lithium bismuth oxide (LiBiO<sub>3</sub>) (space group R-3, rhombohedral) | HSE06@PBE | calculated band gap 2.7 eV [expt.: LiBiO3 (Pccn): band gap = 1.63 eV]
ordered SnS<sub>1.75</sub>Se<sub>0.25</sub> (space group R3m, rhombohedral) | DFT (LDA) | mean electron mass 0.36 electron masses
ordered Zn<sub>0.5</sub>Hg<sub>0.5</sub>S<sub>0.75</sub>Se<sub>0.25</sub> (space group Pmm2, orthorhombic), uniaxially strained by +0.8% along [100] | SevenNet-l3i5+D3(BJ) (machine-learned potential) | energy relative to the unstrained cell 0.238 meV/atom | uniaxial stress, positive in tension 0.396 GPa
Ca2NF (space group P-3m1) | DFT-PBE | lattice constant a 3.477 Å | lattice constant c 6.162 Å | density 2.912 g/cm³ | mean distance to the nearest neighbour 2.463 Å
vanadium niobium oxide (VNbO<sub>4</sub>) (space group Cmmm, orthorhombic) | PET-OMat-S (machine-learned potential) | volume 12 Å³ per atom
ordered Hf<sub>0.5</sub>Zr<sub>0.5</sub>O<sub>2</sub> (space group P2<sub>1</sub>, monoclinic), +1.2% biaxial strain parallel to (001) | DFT-PBEsol | longest distance from Hf to its first shell of neighbours 2.240 Å | strain normal to the (001) plane -0.826 %
β-AgI (space group P63mc) | DFT-PBEsol (remark: without LO-TO splitting) | top optical phonon 124 cm⁻¹ [expt.: AgI (P63mc): highest zone-centre phonon = 112 cm⁻¹ (nanostructure, Raman scattering)]
CoGe2TeO6 (space group Fm-3m) | DFT-PBEsol | density of states within about 0.2 eV of the Fermi level 0.629 states/eV per atom | spin polarisation near the Fermi level -96.24 % | largest spin moment on one atom 2.496 μB
AlBN<sub>2</sub> (space group Cm, monoclinic), +1% biaxial strain parallel to (001) | PW91 | mean electron mass 0.75 electron masses
Li2VNbO6 (space group P4/m) | DFT-PBEsol | bulk modulus 159 GPa
Ag-Au-Sn compound Ag<sub>3</sub>Au<sub>3</sub>Sn<sub>2</sub> (space group P-6m2, hexagonal) | DFT-r2SCAN | density of states within about 0.2 eV of the Fermi level 0.257 states/eV per atom
Sn3GeSi2N8 (space group Pm), -0.75% uniaxial strain along [010] | DFT-PBE | volume 14 Å³ per atom
Ti-Rh-Cu-Al compound TiRh<sub>2</sub>CuAl<sub>8</sub> (space group Cmmm, orthorhombic), uniaxially strained by +1.5% along [001] | PET-OMAD-S (machine-learned potential) | volume 17 Å³ per atom
Ta<sub>4</sub>C<sub>3</sub>N (space group Fmm2, orthorhombic), +3.38% [100]/[010] shear strain | r2SCAN+rVV10 | calculated band gap 0.0 eV
gold bromide (AuBr) (space group I4<sub>1</sub>/amd, tetragonal), under 2 GPa pressure | PBE+D3 | hole mass (harmonic mean over directions) 0.450 m_e
delafossite CuYO<sub>2</sub> (space group R-3m, rhombohedral) | DFT-PBEsol | lattice constant a 3.512 Å | lattice constant c 16.93 Å | density 5.081 g/cm³ | mean distance to the nearest neighbour 1.922 Å | shortest distance from Y to its first shell of neighbours 2.268 Å | longest distance from Y to its first shell of neighbours 2.268 Å [expt.: a = 3.533, c = 17.136 Å (delafossite)]
Fe-Co-Ni compound Fe<sub>3</sub>Co<sub>4</sub>Ni (space group Amm2, orthorhombic) | revPBE (remark: doubtful: it includes the strain energy of another functional's geometry) | energy of formation 0.1 eV per atom
Ce2CoAgIn (space group Pmc21, orthorhombic), +2% (100) biaxial strain | DFT-PBE | longest distance from Co to its first shell of neighbours 2.926 Å | strain normal to the (100) plane -2.384 %
ordered Mg<sub>0.5</sub>Cd<sub>0.25</sub>Zn<sub>0.25</sub>O (space group C2/m, monoclinic) | DFT-PBEsol | energy of formation -2.0 eV per atom
h-TiAl<sub>2</sub> | DFT-PBE | volume 16 Å³ per atom [expt.: volume = 16.09 Å³/atom (diffraction)]
Mg3ZnO4 (space group P3m1), +3% biaxial strain in the (11-20) plane, other dimensions held | PBE+D4 | hole mass (harmonic mean over directions) 1.031 m_e
LaY2ScO6 (space group P3m1) | PW91 | calculated band gap 3.6 eV
ordered Sc<sub>0.25</sub>Ga<sub>0.25</sub>Al<sub>0.5</sub>N (space group Cm, monoclinic) | DFT-HSE06 | calculated band gap 4.3 eV
Tl3SbS3 (space group R3m), +2.25% uniaxial strain along [11-20] | DFT-PBEsol (remark: without LO-TO splitting) | top optical phonon 304 cm⁻¹ [expt.: unstrained Tl3SbS3 (R3m): highest zone-centre phonon = 326 cm⁻¹ (powder, 77 K, infrared absorption)]
ZrTiI8 (space group C2) | DFT-PBE | hole mass (harmonic mean over directions) 0.625 m_e
beta-SiC | DFT (LDA) (remark: doubtful: it includes the strain energy of another functional's geometry) | energy of formation -0.3 eV per atom [expt.: formation enthalpy = -65.3 kJ/mol (β, cubic, 298 K)]
lithium barium phosphide (LiBaP) (space group P-62m, hexagonal), +2.4% biaxial strain parallel to (0001) | r2SCAN+SOC | volume 27 Å³ per atom
Pb<sub>3</sub>Mn<sub>2</sub>Si<sub>4</sub>O<sub>14</sub> (space group P321, trigonal) | PBE+U | lattice constant a 8.761 Å | lattice constant c 4.547 Å
BiNi3F12 (space group Im-3m) | PBE+U | energy of formation -2.1 eV per atom
silver tin fluoride (AgSnF<sub>6</sub>) (space group P-1, triclinic), +1.5% biaxial strain parallel to (001) | DFT (LDA) | calculated band gap 0.0 eV
ordered SnS<sub>0.25</sub>Se<sub>0.5</sub>Te<sub>0.25</sub> (space group Pm, monoclinic) | rev-vdW-DF2 | calculated band gap 0.5 eV
BeSc<sub>2</sub>P<sub>2</sub>S (space group P-6m2, hexagonal) | DFT-PBE | density 2.502 g/cm³ | mean distance to the nearest neighbour 2.315 Å | lattice constant a 3.858 Å | lattice constant c 9.934 Å | mean distance from the S site to its 6 nearest neighbours 2.814 Å